{"compound": "intermetallic MnCd2In4Pb2", "space_group": "C2/m", "method": "r²SCAN", "crystallographic density D_x [g/cc]": 8.34, "ΔE vs. competing phases [meV per atom]": 85, "cohesive energy [eV/atom]": 2.23, "density of states at the Fermi energy [per eV per atom]": 0.43}
{"compound": "potassium sodium aluminum antimonide (KNaAl2Sb8)", "space_group": "Pmn2_1", "system": "temperature: 600, carriers: electrons, doping: 19", "method": "strained cells' stresses (r2SCAN+rVV10)", "AMSET input longitudinal modulus [GPa]": 49}
{"compound": "rubidium thallium sulfide (RbTlS2)", "space_group": "R-3m", "method": "r2SCAN+rVV10", "bulk modulus B_0 [GPa]": 45}
{"compound": "Li2Zn3GeP4", "space_group": "P-42m", "method": "r2SCANh", "E_form [eV/atom]": -0.47}
{"compound": "TeO2", "space_group": "Fdd2", "method": "HSE06, of the electrons alone, at long wavelengths", "birefringence δ": 0.425, "index of refraction (n)": 2.011, "experimental value": "TeO2 (amorphous): refractive index 2.239 (at 486.1 nm, ellipsometry); TeO2 (tellurite, Pbca): size of the birefringence 0.35 (single crystal, at 671 nm)"}
{"compound": "intermetallic ZrNb8(10-10) surface", "space_group": "R-3", "method": "r²SCAN", "WF [eV]": 4.50}
{"compound": "Pb7Sb2F20", "space_group": "P-1", "method": "r2SCAN+rVV10", "volume per atom [Å³/atom]": 16.4}
{"compound": "Li2WO4", "space_group": "C2", "method": "r2SCANh", "volume per atom [Å³/atom]": 10.5, "experimental value": "Li2WO4 (C2/c): volume 10.36 Å³/atom (diffraction)"}
{"compound": "HfW2N4", "space_group": "Pmc21", "method": "r²SCAN", "computed band gap [eV]": 0.00}
{"compound": "Ba2CuTaO6", "space_group": "Fm-3m", "method": "r2SCAN+U", "bulk modulus B_0 [GPa]": 150}
{"compound": "Si3As4O12", "space_group": "C2", "method": "r2SCAN+rVV10", "volume per atom [Å³/atom]": 14.4}
{"compound": "cadmium zinc manganese sulfide (CdZn3Mn4S8)", "space_group": "P1", "method": "r²SCAN", "bulk modulus B_0 [GPa]": 66}
{"compound": "K2LiSi4As5Te2", "space_group": "Cmc2_1", "method": "LDA", "bulk modulus B_0 [GPa]": 34}
{"compound": "Na9RhSi6O18", "space_group": "R3", "method": "r2SCAN+rVV10", "crystallographic density D_x [g/cc]": 3.28, "ΔE vs. competing phases [meV per atom]": 124, "cohesive energy [eV/atom]": 5.24}
{"compound": "potassium barium nitride (K3Ba2N)", "space_group": "P-3m1", "method": "r²SCAN", "reflectance contrast between polarisations at 633 nm [points]": 27, "mean interband contribution to Im ε between 800 and 2500 nm": 8.5, "⟨σ_abs⟩/V over the 700–1350 nm band for a small sphere in H₂O [μm² per μm³]": 42.4, "⟨σ_abs⟩/V over the 400–700 nm band for a small sphere in H₂O [μm² per μm³]": 29.2}
{"compound": "barium lanthanum titanium oxide (Ba3LaTi4O12)", "space_group": "R32", "method": "r²SCAN", "bulk modulus B_0 [GPa]": 182}